Simulation summary

In experiments on unstrained LiIO3 (P63), the band gap is 4.37 eV (room-temperature experimental gap). We ran HSE06 hybrid DFT on alpha-LiIO3 (uniaxial ε_[0001] = +3%, ε⊥ = 0) and found that its theoretical band gap is 4.7 eV.